- titania in P4_2/nmc: PBE calculated bandgap 2.50 eV; vs experiment: TiO2 (phase not stated): band gap = 3.05 eV (at T above 800 K)
- NiCu4 in C2/m: LDA calculated bandgap 0.00 eV; vs experiment: Cu0.8Ni0.2 (alloy): band gap = 0 eV (metallic, no gap)
- CsGeIBr2 in P4/mmm: r2SCAN calculated bandgap 0.55 eV
- ordered Ge0.5Si0.5O2 in Cmmm, -1.5% biaxial strain in the (001) plane: PBE0@PBE calculated bandgap 5.49 eV
- CuO in P42/mmc: r2SCAN+D3(BJ) calculated bandgap 0.00 eV
- sodium metaaluminate in Fd-3m: HSE06 calculated bandgap 2.86 eV
- Cu2NiPbS4 in I-4, -0.8% uniaxial strain along [001]: LDA calculated bandgap 0.00 eV
- LaLuAl2O6 in I-42m, at 1.5 GPa: PW91 calculated bandgap 3.85 eV
- CdZn3S4 in P4mm: HSE06 calculated bandgap 0.00 eV; vs experiment: Cd0.25Zn0.75S (alloy, P63mc): band gap = 3.2 eV (film, optical absorption)
- YScAl2N4 in R-3m: revPBE calculated bandgap 0.56 eV
- ZrSi5N8 in I-4, +1.6% uniaxial strain along [100]: PBE calculated bandgap 2.91 eV
- LuGa2AlO6 in Cm: HSE06@PBE (remark: doubtful: the pseudopotential, basis or grid may have caused an error) calculated bandgap 4.71 eV
- K4Li2AsP in Amm2, +3% biaxial strain in the (001) plane: HSE06@PBE calculated bandgap 1.26 eV
- CoCu3 in P63/mmc: r2SCAN calculated bandgap 0.00 eV
- K2TiWO6 in P4/mmm: HSE03 calculated bandgap 0.00 eV
- MnMoS3 in P2_1/m, on the lattice of TiMoS3: HSE06 calculated bandgap 0.00 eV
- ordered Sr0.5Ca0.5O in P-6m2: HSE06@PBE calculated bandgap 4.93 eV
- HfSn3O8 in Cmmm, -1.5% biaxial strain in the (001) plane, other dimensions held: HSE06@PBE calculated bandgap 3.62 eV
- InB7N8 in Cmm2: HSE06 calculated bandgap 3.79 eV
- NaBiSn2O6 in P4/mmm: WC calculated bandgap 1.15 eV
- orthorhombic lead(II) fluoride: vdW-DF-cx calculated bandgap 4.18 eV; vs experiment: PbF2 (cubic, Fm-3m): band gap = 5.0 eV
- SnPb2S3 in Immm, +1.5% biaxial strain in the (001) plane: revPBE calculated bandgap 0.00 eV
- AgCuCoIn in F-43m, at 10 GPa: LDA (VWN) calculated bandgap 0.00 eV
- SnSSe in P3m1, P3m1 order with 10% unlike pairs: PBE0 calculated bandgap 1.84 eV; vs experiment: SnSSe (alloy, P-3m1): band gap = 1.59 eV (nanostructure, diffuse reflectance)
- Mo3Fe3Sn2 in Amm2, -1.2% uniaxial strain along [001]: PBEsol calculated bandgap 0.00 eV
- HfSSe in P2/m: GLLB-SC calculated bandgap 1.12 eV
- ordered Mg0.5Zn0.5Se0.5Te0.5 in Pmm2, +1% biaxial strain in the (001) plane: HSE06 calculated bandgap 2.24 eV
- 2H-gallium(III) phosphide, -2.4% uniaxial strain along [0001]: GW (G0W0 from PBE) calculated bandgap 1.75 eV; vs experiment: GaP (P63mc): band gap = 2.19 eV (nanostructure, film, 10 K, photoluminescence excitation)
- ordered In0.75Ga0.25Te0.5Se0.5 in Cm, -1.5% uniaxial strain along [100]: PBE+D3(BJ) (remark: doubtful: the gap is so narrow that the bands may be crossed or inverted) calculated bandgap 0.14 eV
- Al2SbBi in Pm, Pm order with 44% unlike pairs: PBE calculated bandgap 0.46 eV
- ScBiO2Te in I4mm, -1% biaxial strain in the (110) plane: r2SCAN0 calculated bandgap 2.13 eV
- CuAu-ordered Ga0.5Al0.5As, -0.5% biaxial strain in the (001) plane: GW (G0W0 from LDA) calculated bandgap 1.32 eV